{"formula": "CaGa4P4S", "sg": "R3m", "xc": "DFT (PBEsol)", "lowest ω_opt(Γ) (< 0 if imaginary) [cm^-1]": -32.06}
{"formula": "ordered Sn0.75Si0.25O2", "sg": "Immm", "xc": "rigid-ion Morse (force field)", "VRH shear modulus G [GPa]": 114.5, "Young's modulus (Voigt–Reuss–Hill average) [GPa]": 294.0, "Poisson's ratio ν_H in the Hill approximation": 0.283, "isotropic aggregate V_P [km s⁻¹]": 7.688, "transverse elastic wave velocity in the polycrystal [km s⁻¹]": 4.227, "elastic Debye temperature θ_D [K]": 629.7}
{"formula": "GaScGe2O7", "sg": "C2", "xc": "DFT (r2SCAN)", "lowest ω_opt(Γ) (< 0 if imaginary) [cm^-1]": 48.35, "direction-averaged optical dielectric constant": 3.624, "directionally averaged long-wavelength refractive index": 1.904}
{"formula": "AcSCl", "sg": "F-43m", "case": "-0.5% biaxial strain in the (111) plane", "xc": "PET-OMat-S (machine-learned potential)", "volume per atom [Å³/atom]": 29.2}
{"formula": "Cs2S2Se2SrZn2", "sg": "C2/m", "xc": "optB88-vdW", "conduction-band effective mass [m_0]": 0.24}
{"formula": "Ga3LaSc2", "sg": "P4/mmm", "case": "+1.6% biaxial (001) strain at constant perpendicular cell length", "xc": "PET-OMAD-S (machine-learned potential)", "lowest ω_opt(Γ) (< 0 if imaginary) [cm^-1]": 75.09}
{"formula": "ZnZr", "sg": "P4/nmm", "xc": "DFT (PBEsol)", "electron-phonon resistivity at 300 K [μΩ cm]": 31.5}
{"formula": "As2Ba2Sr", "sg": "P-3m1", "case": "biaxial ε_∥ = -0.75%, (0001) plane", "xc": "DFT-LDA", "lowest ω_opt(Γ) (< 0 if imaginary) [cm^-1]": 70.30}
{"formula": "Mg4O3S", "sg": "I-42m", "case": "under an applied pressure of 12 GPa", "xc": "DFT (PBEsol)", "volume per atom [Å³/atom]": 11.6}
{"formula": "F6GeLiRb", "sg": "P312", "xc": "DFT (PBEsol)", "elastic constant C33 [GPa]": 45.23, "elastic constant C44 [GPa]": 14.05, "Poisson's ratio ν_H in the Hill approximation": 0.293, "isotropic aggregate V_P [km s⁻¹]": 3.724, "transverse elastic wave velocity in the polycrystal [km s⁻¹]": 2.014, "elastic Debye temperature θ_D [K]": 268.0}
{"formula": "AgAl7Ca2", "sg": "P-4m2", "xc": "OFR2", "theoretical band-gap energy [eV]": 0.00}
{"formula": "NaLi2BN2", "sg": "I4/mmm", "xc": "DFT (PBEsol)", "remark": "doubtful: the cell is unstable against strain in DFT", "elastic constant C11 [GPa]": 118.1, "elastic constant C12 [GPa]": 27.41, "elastic constant C13 [GPa]": 40.35, "elastic constant C33 [GPa]": 146.6, "elastic constant C44 [GPa]": -27.55}
{"formula": "V2AlC MAX phase", "sg": "P63/mmc", "case": "-2% uniaxial strain along [11-20]", "xc": "hybrid DFT (HSE06)", "density of states N(E) averaged over approximately E_F ± 0.2 eV [states/eV per atom]": 0.411, "strain-induced change in total energy [meV/atom]": 4.419, "tension-positive uniaxial stress [GPa]": -6.060}
{"formula": "AlNaS4Zn2", "sg": "I-42m", "xc": "DFT (PBEsol)", "VRH shear modulus G [GPa]": 20.64, "Young's modulus (Voigt–Reuss–Hill average) [GPa]": 55.77, "elastic constant C11 [GPa]": 86.31, "elastic constant C12 [GPa]": 52.02, "elastic constant C13 [GPa]": 54.37}
{"formula": "Cu2InRh3", "sg": "P4/mmm", "xc": "DFT (r2SCAN)", "density [g/cm^3]": 10.89, "avg. NN distance r_NN [angstrom]": 2.602, "unit-cell edge length a [angstrom]": 3.067, "length of lattice vector c [angstrom]": 8.920, "mean distance between the copper site and the 14 closest atoms [angstrom]": 2.766}
{"formula": "Au3Si", "sg": "I4/mcm", "xc": "DFT (r2SCAN)", "density of states N(E) averaged over approximately E_F ± 0.2 eV [states/eV per atom]": 0.405}
{"formula": "Ba2Pb3SnS6", "sg": "C2", "xc": "SCAN", "remark": "doubtful: it includes the strain energy of another functional's geometry", "alloy formation enthalpy from the C2/m parent compounds Ba5SnS6 and Pb5SnS6 [meV/atom]": -2.370}
{"formula": "GeSi3VW", "sg": "Amm2", "xc": "PET-MAD-S 1.6 (machine-learned potential)", "lowest ω_opt(Γ) (< 0 if imaginary) [cm^-1]": 160.8}
{"formula": "ordered ScTe0.5Se1.5", "sg": "P1", "xc": "PET-OMat-S (machine-learned potential)", "VRH shear modulus G [GPa]": 21.11, "Young's modulus (Voigt–Reuss–Hill average) [GPa]": 52.47, "largest normal-mode wavenumber at the simulation cell's Brillouin-zone center [cm^-1]": 271.4, "alloy formation enthalpy from the C2/m parent compounds ScSe2 and ScTe2 [meV/atom]": 10.49, "Poisson's ratio ν_H in the Hill approximation": 0.242, "isotropic aggregate V_P [km s⁻¹]": 3.618}
{"formula": "ordered GeS0.75Te0.25", "sg": "C2/m", "xc": "HSE03", "theoretical band-gap energy [eV]": 0.38}
{"formula": "Al4BAs3Sb2", "sg": "R3m", "case": "at 2 GPa", "xc": "PET-OMat-S (machine-learned potential)", "volume per atom [Å³/atom]": 23.5}
{"formula": "ReS5TeW2", "sg": "Cm", "xc": "r2SCAN+D3(BJ)", "density of states N(E) averaged over approximately E_F ± 0.2 eV [states/eV per atom]": 0.473}
{"formula": "Al5MoNbRh", "sg": "Pmm2", "xc": "MACE-MPA-0 (machine-learned potential)", "remark": "without LO-TO splitting", "maximum zone-center phonon frequency (no LO-TO splitting) [cm^-1]": 368}
{"formula": "CrB-type BNi", "xc": "DFT-LDA", "volume per atom [Å³/atom]": 7.6, "observed": "volume 8.02 Å³/atom (diffraction)"}